Calculated properties

Formula  Symmetry  Case  Functional  Remark  Result  experiment
BiSeI  Pnma  -  LDA  -  length of lattice vector a 8.503 angstrom; length of lattice vector b 4.155 angstrom; cell length c 10.34 angstrom; crystallographic density Dx 7.548 g/cc; average nearest-neighbor distance 2.887 angstrom; minimum atomic pair distance r_min 2.725 angstrom  a = 8.707, b = 4.22, c = 10.584 Å (on the paper's own axes), density = 7.16 g/cm³ (298 K, X-ray)
Sb4SeS3Te2  Pm  -  PBE+D3(BJ)  -  formation energy from the elements -0.2 eV atom⁻¹  -
TiHf2NbC4  C2/m, No. 12  -  PBEsol  without LO-TO splitting  ω_max(Γ) 716 cm⁻¹  -
calcite-type aluminum orthoborate  -  Si dopant on a B site (Si_{B}), 1 in 8  PBE  -  length of lattice vector a 4.550 angstrom; cell length c 13.98 angstrom; mean dopant-site bond length (CN = 3) 1.654 angstrom; lattice volume change on a per-atom basis 2.491 %  -
YScIn2N4  P4/mmm  neutral Y-on-Sc antisite, 32-atom cell, from the pure elements  PBE  doubtful: it includes the strain energy of another functional's geometry  formation enthalpy 0.4 eV  -
ordered Si1.5Ge0.5C  C2221, No. 20  (110) slab, 4.5 Å film  PET-OMAD-S (machine-learned potential)  -  surface energy γ 1.3 J m-2  -
Cd3SSeTe  Imm2, No. 44  (100) slab, 8.9 Å film  HSE06  -  ionisation energy 6.0 eV  -
BaZrO2  R3m, No. 160  (11-20) slab, 3.7 Å film  RPBE  -  N(E) within ~0.2 eV of EF 0.668 states/eV per atom  -
In2Al3GaN6  Cm  -  PET-OMAD-S (machine-learned potential)  -  longitudinal sound velocity vl (polycrystalline) 7.304 km/s; vt (polycrystal) 3.998 km/s; Debye temperature ΘD from the average sound velocity 577.5 K  -
LaLuRh6B4  P6/mmm, No. 191  neutral Lu antisite on the Rh site (Lu_{Rh}), 36-atom cell  r²SCAN  -  average outward relaxation of the first-neighbor shell around the defect 0.259 angstrom; maximum host-atom displacement Δr_max 0.706 angstrom  -
BPS4 (boron thiophosphate)  I-4, No. 82  -  PBEsol  -  atomic volume 19 Å³/atom  BPS4 (I222): volume = 22.15 Å³/atom (diffraction)
KTlCl2  P-3m1, No. 164  (10-10) slab, 15.0 Å film  HSE06@PBE  -  ionisation energy 6.8 eV  -
NbSSe  -  P dopant on a Se site (P_{Se}) in a sheet, 14.3% P  r²SCAN+rVV10  doubtful  E_vac − EF 6.0 eV  -
Pt3Pd3GeSi2  Amm2  Cd substituting for Pd (11-fold site), 11.1% Cd  PBE  -  N(E) within ~0.4 eV of EF 0.155 states/eV per atom  -
Mg2PCl  P3m1, No. 156  (11-20) slab, 9.9 Å film  PBE  -  conduction band minimum below the vacuum level 3.5 eV  -
ordered In0.5Al1.5O3  R3, No. 146  neutral Al vacancy defect (Vac_{Al}) (site 1 of 3), 40-atom cell, from the pure elements  PBE+D3  doubtful: it includes the strain energy of another functional's geometry  formation enthalpy 11.7 eV  -